Calculated properties

crystal, system, measured, method, remark, static dielectric constant κ
layered hexagonal ScN, initially wurtzite, "ScN (Fm-3m): static permittivity 29.5 (film, spectroscopic ellipsometry)", DFT-PBE, doubtful, 34.7